formula, symmetry, case, theory, remark, result, expt.
Ti2CrAg, P4/mmm, -, DFT-r2SCAN, -, ΔEf 0.05 eV atom⁻¹, -
Li2MgCdSb2, P-4m2, -, DFT-r2SCAN, -, CBM effective mass 0.17 m0, -
C14H14N4O6, #2, -, TPSSh, -, "calculated direct gap Eg,dir 3.022 eV", -
gadolinium vanadate, #13, at the lattice parameters of GdTaO4, DFT-HSE06, -, maximum site-projected spin moment 6.847 Bohr magnetons, -
SnCuLiTe3, #11, -, PET-OMAD-S (machine-learned potential), -, ΔEf -0.31 eV atom⁻¹, -
Al8Pt2Rh3Ir3, #12, -, PET-MAD-S 1.6 (machine-learned potential), doubtful: it relaxed to a cell whose proportions differ from the given one's by over 8%, mean atomic volume 13.7 Å3/atom, -
Ge5Si8C, #160, biaxially strained by -3% in the (0001) plane, GFN1-xTB (tight binding), -, DOS within ~0.4 eV of EF 0.126 states/eV per atom; energy difference ΔE with respect to the unstrained lattice 23.64 meV/atom; ⟨σ∥⟩ (tension positive) -5.907 GPa, -
Cu5Ag, #189, -, DFT-PBEsol, -, bulk modulus 155 GPa, -
SnKScS4, #74, -, r²SCAN+D3(BJ)-ATM, -, mean atomic volume 25.6 Å3/atom, -
MgHf2Si2, #71, -, PET-OMat-S (machine-learned potential), -, bulk modulus 124 GPa, -
Ga2Ca2O5, #46, "+2.4% uniaxial deformation along [010], cell otherwise fixed", HSEsol, -, photon energy at which the absorption coefficient reaches 10 μm⁻¹ 5.307 eV; R at 589 nm 9.067 %; n at 589 nm 1.862; optical extinction coefficient at a wavelength of 589 nm 0.000; n at 193 nm 2.162; optical extinction coefficient at a wavelength of 193 nm 0.295, -
PdMoTiTa, #99, shear strain of +3% between the [100] and [001] directions, SCAN, -, DOS within ~0.2 eV of EF 0.706 states/eV per atom; mean carrier speed at the Fermi energy 3.598 10⁵ m/s, -
MoSr3O6, #12, "-2.25% uniaxial deformation along [010], cell otherwise fixed", TPSS, -, calculated band gap Eg 2.40 eV, -
Al2In3Sb3P2, #12, -, DFT-PBEsol, -, mean atomic volume 22.7 Å3/atom, -
SnGeS3, P-31m, -, rev-vdW-DF2, -, mean atomic volume 23.1 Å3/atom, SnGeS3 (P21/c): volume 24.47 Å³/atom (diffraction)
Al3AuNi2Y3, #189, -, SevenNet-0 (machine-learned potential), -, ΔEf -0.66 eV atom⁻¹, -